| crystal | space group | system | measured | theory | V/N [A^3/atom] |
|---|---|---|---|---|---|
| hcp copper | - | +2.4% biaxial strain in the (11-20) plane | unstrained Cu (Fm-3m): volume 11.50 Å³/atom (diffraction) | PET-OMat-S (machine-learned potential) | 12.1 |
| HfMoCo2Si2 | Pmn2_1, No. 31 | - | - | PBEsol | 13.1 |
| L12 ScGa3 | Pm-3m, No. 221 | - | volume 17.17 Å³/atom (diffraction) | LDA | 16.1 |
| YSc2N3 | P-3m1, No. 164 | -0.8% uniaxial strain along [1-100] | - | PBEsol | 12.2 |